Simulation summary

formula  space group  case  theory  remark  result  observed
L12 Al₃Y  -  -  LDA  -  bulk modulus B 85 GPa  -
ordered Sn₀.₂₅Si₀.₂₅Ge₀.₅  No. 6  -2% [001] uniaxial strain  PET-OMAD-S (machine-learned potential)  -  V/N 24.3 Å3/atom  -
B2 AgMg  -  pressure: 4 GPa  PBEsol  -  V/N 16.8 Å3/atom  AgMg (Pm-3m) at ambient pressure: volume 18.00 Å³/atom (diffraction)
Zn2As2O7  C2/m  -2% biaxial strain in the (010) plane  revPBE  -  calculated band-gap energy 2.43 eV  -
CdAg₂  No. 139  (001) biaxial strain, ε = -1.5%  PET-OMAD-S (machine-learned potential)  -  E_strain 0.612 meV atom⁻¹; mean in-plane stress σ_∥ (positive = tensile) -0.312 GPa  -
Al₄PAs₂Sb  No. 25  (001) biaxial strain, ε = +1%  LDA  -  electron effective mass 0.26 m₀  -
AgIn₂Sr  No. 123  -  PBEsol  without LO-TO splitting  highest Γ-point phonon frequency 136 cm-1  -
ordered Sn₀.₂Si₀.₈C  No. 82  -  HSE06@PBE  -  calculated lowest direct bandgap 3.008 eV  -
Ru₂PbSrO₆  No. 121  biaxially strained by +1% in the (001) plane, cell otherwise fixed  PBE  -  mean NN distance 2.133 angstrom; shortest bond length from Sr to its first coordination sphere 2.591 angstrom; longest Sr bond length in the first coordination shell 2.812 angstrom  -
NaCoF4  Cmmm  -1.5% biaxial strain in the (001) plane, other dimensions held  PBE  -  net magnetic moment μ 0.67 Bohr magnetons per atom  -
CuInPI  I212121  -3% biaxial strain in the (100) plane  PBEsol  -  longest I bond length in the first coordination shell 2.962 angstrom; strain perpendicular to the (100) plane 3.868 %  -
CuKRbBr₄  No. 119  -  PBEsol  -  a-axis length 7.919 angstrom; c 8.152 angstrom; calculated density 3.299 g/cc; mean NN distance 2.667 angstrom  -
Ti₂HfN₃  No. 139  -  PBEsol  -  a-axis length 3.058 angstrom; c 12.98 angstrom; calculated density 8.648 g/cc; mean NN distance 2.089 angstrom  -
ZrSi7C8  P3m1  -  PBEsol  -  direction-averaged hole mass m_h (harmonic mean) 0.890 m₀  -
In2GaAlO6  P-6m2  -2.25% biaxial strain in the (0001) plane, other dimensions held  PBE  -  E_strain 16.53 meV atom⁻¹; mean in-plane stress σ_∥ (positive = tensile) -10.30 GPa  -
PbGe₅Si₁₀  No. 1  -  PBEsol  doubtful: the gap is so narrow that the bands may be inverted  direction-averaged hole mass m_h (harmonic mean) 0.160 m₀  -